{"formula": "La₃PI₃", "sg": "I4₁32", "case": "(211) face", "xc": "DFT (r2SCAN)", "remark": "perhaps lowered by a distortion", "γ_surf [J/m²]": 0.49}
{"formula": "Rb₂HgSnSe₄", "sg": "I4̄2m", "xc": "hybrid DFT (HSE06)", "calculated Eg^dir [eV]": 2.44}
{"formula": "BaPdO2", "sg": "Cmcm", "xc": "DFT (r2SCAN)", "ρ_calc [g cm⁻³]": 6.02, "energy relative to competing phases [meV per atom]": 21, "cohesive energy (E_coh) [eV/atom]": 4.76}
{"formula": "Ca₃Ga₂P₄", "sg": "C2/c", "case": "temperature: 1200", "xc": "PET-MAD", "thermal expansion anisotropy (α_max − α_min along the cell axes) from 300 K to 1200 K in MD with a universal potential [×10⁻⁶ K⁻¹]": 9.2}
{"formula": "ordered AlSb₀.₅As₀.₅", "sg": "P4̄m2", "xc": "DFT (r2SCAN)", "r2SCAN high-frequency relative permittivity": 9.36}
{"formula": "3R-ZrCl2", "sg": "R3m", "xc": "hybrid DFT (HSE06)", "calculated VBM–CBM gap [eV]": 1.39}
{"formula": "Sr2SiS4", "sg": "P21", "xc": "DFT (r2SCAN)", "mean atomic volume [Å^3/atom]": 24.8}
{"formula": "Tb₃Al", "sg": "Pm3̄m", "xc": "DFT (r2SCAN)", "remark": "4f moments left out; the magnetic order is undecided", "magnetic moment per atom [μB/atom]": 0.19}
{"formula": "rock-salt TiN", "sg": "Fm3̄m", "case": "Ta in dilute solid solution", "xc": "DFT (r2SCAN)", "heat of solution of tantalum on the titanium sublattice [eV]": -1.21, "ΔH_sol(Ta on Ti site) at saturation [eV]": 0.48, "misfit volume of substitutional tantalum on the titanium sublattice [Å3]": 2.7, "Eb(Ta_Ti–vacancy) [eV]": 0.22}
{"formula": "Li₃BS₃", "sg": "Pnma", "xc": "r²SCAN+rVV10", "mean atomic volume [Å^3/atom]": 17.7, "experiment": "volume = 18.05 Å³/atom (293 K, diffraction)"}
{"formula": "AuBr₃", "sg": "P2₁/c", "case": "neutral bromine monovacancy", "xc": "r²SCAN+rVV10", "M_tot(with vacancy) − M_tot(pristine) [μB]": 1}
{"formula": "FeAl", "sg": "P4/mmm", "case": "(110) face", "xc": "PET-MAD", "non-dissociative CH₄ adsorption energy for structures optimised and evaluated with a machine-learning interatomic potential [eV]": -0.08}
{"formula": "Y₂SbSe", "sg": "R3̄m", "xc": "r²SCAN, Reuss's bound at 300 K", "r2SCAN Reuss-averaged bulk modulus at 300 K [GPa]": 68.1}
{"formula": "Ag₂CdSiO₄", "sg": "Pc", "xc": "hybrid DFT (HSE06)", "calculated VBM–CBM gap [eV]": 1.73}
{"formula": "Pd₂Se₃", "sg": "Pmmn", "xc": "r²SCAN+rVV10", "ρ_calc [g cm⁻³]": 6.31, "energy relative to competing phases [meV per atom]": 35, "cohesive energy (E_coh) [eV/atom]": 3.71}
{"formula": "Tl2MnCl4", "sg": "P21/m", "case": "(11-1) surface", "xc": "r²SCAN+rVV10", "γ_surf [J/m²]": 0.25}
{"formula": "Ag₂MgSnTe₄", "sg": "I4̄2m", "xc": "r²SCAN+rVV10", "incompressibility [GPa]": 43}
{"formula": "AgPtSbS₂", "sg": "Cmc2₁", "case": "(010) face", "xc": "DFT (r2SCAN)", "ionisation energy [eV]": 4.75}
{"formula": "CaCN2", "sg": "R-3m", "xc": "hybrid DFT (HSE06)", "magnetic moment per atom [μB/atom]": 0.00}
{"formula": "Rb₂CdSnTe₄", "sg": "I4̄2m", "xc": "DFT (r2SCAN)", "shear modulus G [GPa]": 10, "modulus of elasticity in tension [GPa]": 26}
{"formula": "Zr₃SnC", "sg": "Cmcm", "xc": "DFT (r2SCAN)", "heat of formation [eV/atom]": -0.79}
{"formula": "AgCdAlTe₃", "sg": "C222₁", "xc": "DFT (r2SCAN)", "mean atomic volume [Å^3/atom]": 32.1}
{"formula": "Li₂TaO₃", "sg": "Immm", "case": "(105) face", "xc": "r²SCAN+rVV10", "work function φ [eV]": 1.72}
{"formula": "MgHgZn₂Se₄", "sg": "I4̄", "xc": "HSE06+D3", "heat of formation [eV/atom]": -0.83}